Relaxed structures from a DFT study of interstitial Cr in GaAs (F-43m)

They can include metastable forms and reference structures, such as a clean host or a free molecule. Learned potentials proposed many of the starting structures, and made any amorphous part.

A periodic cell (As27CrGa27, charge +4, atomic moments summing to 2.1 μB), relaxed in HSE06 with forces of up to 0.12 eV/Å left:
55
Lattice="-8.502 0 8.502 0 8.502 8.502 -8.502 8.502 0" pbc="T T T"
Ga -0.009 0.017 0.012
Ga -2.821 2.826 0.011
Ga -5.713 5.725 0.017
Ga -2.821 0.027 2.823
Ga -0.012 2.827 2.821
Ga -8.508 5.727 2.813
Ga -5.67 2.863 2.858
Ga -2.853 5.682 2.856
As -4.262 4.257 4.265
As -7.079 7.088 4.266
As -9.938 9.938 4.265
Ga -8.518 8.518 5.625
Ga -5.705 0.027 5.704
Ga -8.514 2.825 5.708
Ga -2.855 2.864 5.672
Ga -5.671 5.681 5.674
Ga -0.016 5.725 5.711
Ga -11.229 5.83 5.796
Ga -5.829 11.235 5.821
As -7.085 4.251 7.086
As -4.26 7.087 7.081
As -12.764 9.937 7.089
As -9.936 12.757 7.092
As -9.848 7.162 7.181
As -7.171 9.837 7.178
Ga -5.706 2.825 8.513
Ga -8.513 5.615 8.516
Ga -2.814 5.725 8.51
Ga -11.406 8.517 8.51
Ga -5.617 8.517 8.521
Ga -8.514 11.396 8.515
As -9.942 4.251 9.944
As -12.765 7.086 9.95
As -7.176 7.163 9.852
As -9.852 9.836 9.856
As -15.611 9.92 9.92
As -4.261 9.939 9.943
As -7.089 12.757 9.94
As -9.924 15.609 9.925
As -12.756 12.745 9.967
Ga -5.794 5.821 11.231
Ga -11.204 11.236 11.2
Ga -14.21 8.532 11.319
Ga -8.508 8.516 11.409
As -9.947 7.088 12.768
As -7.088 9.939 12.767
As -12.761 9.977 12.767
As -15.562 12.747 12.774
Cr -12.754 12.719 12.776
As -9.966 12.746 12.762
As -12.764 15.564 12.768
Ga -11.32 8.534 14.211
As -9.917 9.918 15.614
As -12.769 12.747 15.56
As -15.604 15.606 15.604
